| Formula | Symmetry | Case | Theory | Remark | Result | experiment |
|---|---|---|---|---|---|---|
| hexagonal ordered BaGe2.5Si1.5O9 | No. 174 | - | HSE | - | net moment 0.0 μB per atom | - |
| rhombohedral Mg10ZnO10(OH)F | No. 160 | (0001) face, against: CdTe | r²SCAN+rVV10 | from the mean of two unlike faces | semilocal ionisation energy 7.24 eV; semilocal electron affinity 4.06 eV | - |
| rhombohedral Ag16PtUTa14O48 | No. 148 | - | r²SCANh | - | energy of formation -2.2 eV per atom | - |
| orthorhombic Cd2SiS4 | No. 62 | - | r²SCAN+rVV10 | - | energy of formation -0.8 eV per atom | - |
| Ni12In4N3 | Im-3m | - | r²SCAN | - | calculated band gap 0.0 eV | - |
| hexagonal ordered WTe1.5Se0.5 | No. 187 | - | r²SCAN+rVV10 | - | net moment 0.0 μB per atom | - |
| orthorhombic La4Ni3Pt | No. 25 | - | r²SCAN | - | density 8.21 g/cm³; energy above competing phases 7 meV/atom; cohesive energy 4.93 eV/atom; states at Fermi level 0.76 per eV per atom | - |
| cubic ordered Mg0.5Hg0.5In2Se4 | No. 216 | - | HSE | - | calculated least direct gap 1.02 eV; calculated band gap with spin-orbit coupling 0.79 eV | - |
| tetragonal NiGa4 | No. 139 | - | r²SCAN | - | bulk modulus 85 GPa | - |
| monoclinic GdBi18Sb5Se36 | No. 6 | - | r²SCAN+rVV10 | the magnetic order is undecided | largest atomic moment 6.98 μB; magnetisation 0.05 T; lead of parallel spins over the best other order 0.0 meV per magnetic atom | - |
| cubic La3Pd3O11 | No. 201 | - | r²SCAN | - | density 7.15 g/cm³; energy above competing phases -11 meV/atom; cohesive energy 5.23 eV/atom; states at Fermi level 0.38 per eV per atom | - |
| tetragonal In3Te2Se | No. 139 | (110) face | r²SCAN+rVV10 | - | work function 4.4 eV | - |
| LaMnGe | P4/nmm | - | r²SCAN | - | energy of formation -0.7 eV per atom | - |
| CsNi16Al10Te2 | P4/mmm | - | GGA-PBEsol | - | net moment 0.0 μB per atom | - |
| Zn2GaO2(BO3) | Pbam | - | HSE | - | net moment 0.0 μB per atom | - |
| cubic Ba2Ge | No. 225 | - | r²SCAN | - | energy of formation -0.6 eV per atom | - |
| trigonal ZrZnAl22As24 | No. 156 | - | r²SCAN | - | shear modulus 40 GPa; Young's modulus 102 GPa | - |
| trigonal digadolinium carbide | No. 164 | - | r²SCAN | - | largest atomic moment 7.13 μB; magnetisation 2.64 T; size of the spin polarisation at Fermi level 85 %; lead of parallel spins over the best other order 36 meV per magnetic atom | Gd2C (anti-CdCl2-type layered rhombohedral, R-3m): saturation moment per atom 5.2 μB (single crystal, 2 K, vibrating sample magnetometry) |
| orthorhombic Ba2Ni2Sn3Sb | No. 51 | - | r²SCAN | - | shear modulus 30 GPa; Young's modulus 76 GPa | - |
| orthorhombic Be3SeS2 | No. 31 | - | HSE | - | net moment 0.0 μB per atom | - |
| monoclinic PdRhO4 | No. 10 | - | r²SCAN | - | calculated band gap 0.0 eV | - |
| tetragonal NdMgSi2 | No. 141 | (114) face | r²SCAN | - | surface energy 1.0 J/m² | - |
| orthorhombic K3Cu2Au11 | No. 71 | - | r²SCAN | - | shear modulus 28 GPa; Young's modulus 76 GPa | - |
| tetragonal MgAl2C2 | No. 137 | - | HSEsol | - | calculated band gap 1.4 eV | - |